How well do first-principles methods describe CrGeTe3 (R-3)?

Debye temperature. Calculations give 193 K with r²SCAN+rVV10. Experiment gives 198 K (layered rhombohedral, single crystal, calorimetric, specific heat).

Highest zone-center phonon (calculated without LO-TO splitting). Calculations give 294 cm⁻¹ with r²SCAN+rVV10 and 266.5 cm⁻¹ with rVV10. Measurements give 296.6 cm⁻¹ (rhombohedral layered, single crystal, 100 K, polarised micro-Raman).

Bulk modulus. Calculations give 30 GPa with r²SCAN+rVV10 and 21 GPa with r²SCAN. Measurements give 48 GPa (298 K, Birch-Murnaghan fit with pressure derivative 4, high-pressure XRD).